AlNiCoTi (F-43m, cubic) by DFT (r2SCAN) → near-Fermi-level density of states (DOS, window half-width ≈ 0.2 eV) 0.247 states/eV per atom, mean magnitude of the group velocity on the Fermi surface 4.051 10⁵ m/s, spin polarisation near the Fermi level 79.46 %, max. atomic spin moment ms 1.395 μB
Mg5CaP4 (P-3m1, trigonal), +2.4% biaxial strain in the (0001) plane, other dimensions held by DD-r2SCANH → computed electronic band gap 2.19 eV
magnesium molybdate (I4_1/amd, tetragonal) by rVV10 → direction-averaged hole mass mh (harmonic mean) 3.455 m₀, relative energy E_rel (reference: Cmcm structure) 69.13 meV/atom
Sn2Rh3Ba (P6/mmm, hexagonal) by SevenNet-0 (machine-learned potential) → Hill shear modulus 37.12 GPa, Young's modulus (Voigt–Reuss–Hill average) 98.33 GPa, c11 117.9 GPa, c12 56.56 GPa, c13 86.90 GPa, c33 200.0 GPa
La2AgAuIn2Ga4 (C2), -0.8% biaxial strain in the (001) plane by hybrid DFT (HSE06) → near-Fermi-level density of states (DOS, window half-width ≈ 0.2 eV) 0.225 states/eV per atom, energy difference ΔE with respect to the unstrained lattice 1.307 meV/atom, average in-plane stress (tensile positive) -1.283 GPa
Cu5Ge (R32, rhombohedral) by r2SCAN-L → near-Fermi-level density of states (DOS, window half-width ≈ 0.2 eV) 0.287 states/eV per atom
dimagnesium titanate (P-3m1, trigonal) by RS-DDH → computed minimum vertical band gap 7.248 eV
stannous telluride (Pnma, orthorhombic), at 2 GPa by rev-vdW-DF2 → atomic volume 29.9 Å^3/atom [experiment: SnTe (Fm-3m) at ambient pressure: volume 31.45 Å³/atom (diffraction)]